formula, symmetry, functional, bulk modulus [GPa], experimental value
monoclinic SbP8, "C2/m, no. 12", r2SCAN+rVV10, 33, -
monoclinic Al5Mn4Si3, "Cm, no. 8", r2SCAN, 172, -
triclinic InBi16GdAs6Te18, "P1, no. 1", r2SCAN+rVV10, 27, -
RbK3Cu12Se8, P-3m1, r2SCAN, 20, -
Ge4SiS6, Cc, r2SCAN+D4, 17, -
tetragonal Au3Li4K2, "I4/mmm, no. 139", r2SCAN, 17, -
tetragonal ordered Mg0.2Hg0.8S, "I-4, no. 82", r2SCAN+rVV10, 61, -
antiperovskite PbCa3O, -, r2SCAN, 58, -
rhombohedral Zr5KO2N4, "R-3m, no. 166", r2SCAN, 186, -
hexagonal Al3Ti7B20, "P6/mmm, no. 191", r2SCAN, 237, -
monoclinic Ba3Te2O7, "C2/c, no. 15", r2SCAN, 55, -
tetragonal YSrSb, "P4/nmm, no. 129", r2SCAN+rVV10, 44, -
triclinic Hf6CeO9N3, "P1, no. 1", r2SCAN, 191, -
tetragonal ordered Mg0.625Zn0.375O, "P4/mmm, no. 123", r2SCAN, 176, -
tetragonal Pd4SrNaSi4, "P4mm, no. 99", r2SCAN, 100, -
monoclinic FeNi2Te4, "C2/m, no. 12", r2SCAN, 53, -
cubic In3Mg, "Pm-3m, no. 221", r2SCAN+rVV10, 48, -
hexagonal GaNaSi, "P6_3/mmc, no. 194", PBEsol, 38, -
hexagonal TaHf2C2Te, "P6_3/mmc, no. 194", r2SCAN, 185, -
monoclinic SnSr3I2, "C2/m, no. 12", r2SCAN+rVV10, 21, -
hexagonal MoTiN2, "P6_3/mmc, no. 194", r2SCAN, 322, -
defect chalcopyrite ZnGa2Se4, I-4, r2SCAN+rVV10, 48, "ZnGa2Se4 (defect stannite, I-42m): bulk modulus 47 GPa (powder, 300 K, high-pressure X-ray diffraction)"
rhombohedral Co3Si5, "R-3m, no. 166", r2SCAN, 212, -
Li2Si2O5, Pbcm, r2SCAN, 75, -
trigonal Sn6Pd2Ni, "P-3m1, no. 164", r2SCAN, 91, -
monoclinic BiLiSe2, "C2/c, no. 15", r2SCAN+rVV10, 40, -
monoclinic Ni2Cu3SbO6, "C2/m, no. 12", r2SCAN+U, 148, -
monoclinic FeLa2NaO6, "P2_1/c, no. 14", r2SCAN+rVV10, 116, -
Sr2IrBe, R3m, r2SCAN+rVV10, 30, -
trigonal CuMo7Ti2Ge5C6, "P31m, no. 157", r2SCAN, 189, -
triclinic Ga3InS5, "P1, no. 1", r2SCAN+rVV10, 28, -
monoclinic Zr5Sc8YKCsN16, "P2/m, no. 10", r2SCAN, 173, -